Q: What does PET-OMat-S (machine-learned potential) give for NbNO (I41md)?
A: The mean atomic volume is 14 Å^3/atom.
In the lab, NbNO (P21/c) shows a volume of 10.65 Å³/atom (diffraction).

Task: estimate the MACE-MPA-0 (machine-learned potential) result for trigonal AlBiInP (P3m1).
Answer: single-crystal elastic constant C11 45.84 GPa, single-crystal elastic constant C12 40.38 GPa, single-crystal elastic constant C13 47.31 GPa, single-crystal elastic constant C33 75.23 GPa and single-crystal elastic constant C44 6.65 GPa

Task: estimate the MEAM (force field) result for hcp Ni (P63/mmc) (-0.8% uniaxial strain along [1-100]).
Answer: elastic strain energy 0.590 meV atom⁻¹ and σ (uniaxial, tension positive) -2.166 GPa

Q: What does PBE+U give for monoclinic Cd3Co3Mg2O8 (Pm) (remark: not the ground state)?
A: The magnetic moment per atom is 0.6 μ_B/atom.